Computed values

At the r2SCAN meta-GGA level, AuSbI3Br in P1, #1 shows a theoretical VBM–CBM gap of 1.7 eV.
Experiment gives GaSe (P63/mmc) a volume of 24.13 Å³/atom (diffraction). According to r²SCAN+rVV10, GaSe (gallium monoselenide) in C2/m, #12 has an atomic volume of 25 Å³/atom.
At the r2SCAN meta-GGA level, KHgAu5S4 in P2/m, #10 shows a magnetic moment of 0.0 μB per atom.
When PbTeO3 (C2/c) is measured, the volume is 17.46 Å³/atom (295 K, diffraction). According to r2SCAN meta-GGA, PbTeO3 (lead(II) tellurite) in P4_1, #76 has an atomic volume of 17 Å³/atom.
In experiments on Cd4ZnTe5 (alloy, F-43m), the band gap is 1.57 eV (300 K, optical transmission cut-on). According to derived from HSE06 and from r²SCAN's bands fitted to HSE06's (with spin-orbit coupling), Cd4ZnTe5 in I-4, #82 (temperature: 300, bands: hse06, carriers: electrons, doping: 19) has a theoretical band gap with SOC of 1.39 eV.
At the DFT-LDA level, Sc2TcAu in Fm-3m, #225 shows a magnetic moment of 0.0 μB per atom.
At the r2SCAN meta-GGA level, Sc2TiAg3C2 in R-3m, #166 shows a density ρ of 6.52 g/cc, a formation energy with respect to competing phases of 64 meV atom⁻¹, a cohesive energy Ec of 5.02 eV atom⁻¹ and a density of states at the Fermi level of 0.30 per eV per atom.
According to r²SCAN with independent particles and HSE06's gap, at long wavelengths, CsSnF3 in Pm-3m has a static birefringence Δn (IPA) of 0.000 and a static refractive index in the independent-particle approximation of 1.86.